Computed values

Ta2O5 (tantala) [Cmmm], under 9 GPa
functional: optPBE-vdW
calculated minimum vertical band gap: 2.895 eV
measured: Ta2O5 (Amm2) at ambient pressure: band gap 4.0 eV (powder, diffuse reflectance)

Ag2ZnGeS2Se2 [Fmm2]
functional: B1WC
calculated minimum vertical band gap: 1.033 eV

herzenbergite (tin monosulfide), -1% uniaxial strain parallel to [001]
functional: optB86b-vdW
calculated minimum vertical band gap: 1.233 eV
measured: unstrained SnS (orthorhombic, Pnma): smallest direct gap 1.3 eV

Ba3P2O2Se6 [P-3m1]
functional: GGA-PBEsol
calculated minimum vertical band gap: 0.803 eV

t-hafnia, -2.4% biaxial strain parallel to (100)
functional: HSE06 hybrid DFT
calculated minimum vertical band gap: 6.326 eV
total energy per atom referenced to zero strain: 14.12 meV atom⁻¹
avg. in-plane stress (+ = tension): -8.784 GPa
measured: unstrained HfO2 (monoclinic, P21/c): smallest direct gap 5.61 eV (powder, 300 K, diffuse reflectance)

Ga2AlSbAs2 [Cm]
functional: r2SCANh
calculated minimum vertical band gap: 1.469 eV

ScCa2BiO6 [R3]
functional: HSE06 hybrid DFT
calculated minimum vertical band gap: 3.960 eV

Rb2BiSbO4 [C2], +3% uniaxial strain along [100], other dimensions held
functional: r2SCAN+SOC
calculated minimum vertical band gap: 2.240 eV

InAlN2 [P3m1], under 4 GPa
functional: MN15
calculated minimum vertical band gap: 3.816 eV
measured: Al0.5In0.5N (alloy, wurtzite, P63mc): optical gap 2.56 eV (film, sputtered on sapphire, degenerate n-type 10^20-10^21 cm-3, Burstein-Moss shifted)

Mg2NiN2 [C2/m]
functional: M06-SX
remark: doubtful
calculated minimum vertical band gap: 1.070 eV

CdHg3STe3 [Amm2], +1.6% biaxial strain parallel to (001)
functional: DFT-LDA
remark: doubtful: the gap is so narrow that the bands may be crossed or inverted
calculated minimum vertical band gap: 0.036 eV

Sr2GeSiN4 [I-4]
functional: GGA-PBEsol
calculated minimum vertical band gap: 3.513 eV

TiZr2S2Se4 [C2/m], +0.75% biaxial strain parallel to (010)
functional: HSE06+D3(BJ)
calculated minimum vertical band gap: 0.944 eV

ilmenite-type zinc metatitanate [R-3], +1.5% uniaxial strain parallel to [0001]
functional: HSE06 hybrid DFT
calculated minimum vertical band gap: 4.781 eV
measured: unstrained ZnTiO3 (R-3): band gap 3.1 eV

Ag2Bi2O2SSe [P4mm]
functional: HISS+SOC
calculated minimum vertical band gap: 1.551 eV

CsCuGe2 [P42/mmc]
functional: HSE06 hybrid DFT
calculated minimum vertical band gap: 1.272 eV

BaSrWMoO8 [I-4]
functional: GGA-PBEsol
calculated minimum vertical band gap: 4.080 eV

GaAl2N2P [P21]
functional: SCAN
calculated minimum vertical band gap: 3.244 eV

PbZn4SeTe4 [R3m]
functional: HSE06 hybrid DFT
calculated minimum vertical band gap: 1.438 eV

BeCd3Se2Te2 [Pmm2]
functional: HSE06 hybrid DFT
calculated minimum vertical band gap: 1.509 eV

Ga2PAs [P3m1], +1.12% shear strain between [11-20] and [1-100]
functional: HSE06 hybrid DFT
calculated minimum vertical band gap: 1.544 eV
total energy per atom referenced to zero strain: 0.446 meV atom⁻¹
τ: 0.590 GPa
measured: GaP0.5As0.5 (alloy, F-43m): smallest direct gap 2.04 eV (polycrystal, 1e+17 carriers per cm³, 300 K, electroreflectance)

K2Li2ThO4 [C2/m], -1.5% biaxial strain parallel to (001)
functional: M08-SO
calculated minimum vertical band gap: 6.891 eV

YPbO2Cl [I4mm]
functional: DFT-LDA
calculated minimum vertical band gap: 3.138 eV

TiGeO4 [Cmmm], -1.5% uniaxial strain parallel to [001]
functional: rMS-RPBEl
calculated minimum vertical band gap: 1.611 eV